ThCr2Si2-type YIr2Si2: calculated and measured properties

### Lattice constant a
| source | value | notes |
|---|---|---|
| experiment | 4.048 Å | ThCr2Si2-type (low-temperature polymorph), 300 K, powder XRD |
| DFT-PBEsol | 4.037 Å | calculated |
| DFT (LDA) | 4.013 Å | calculated |
| DFT-r2SCAN | 4.062 Å | calculated |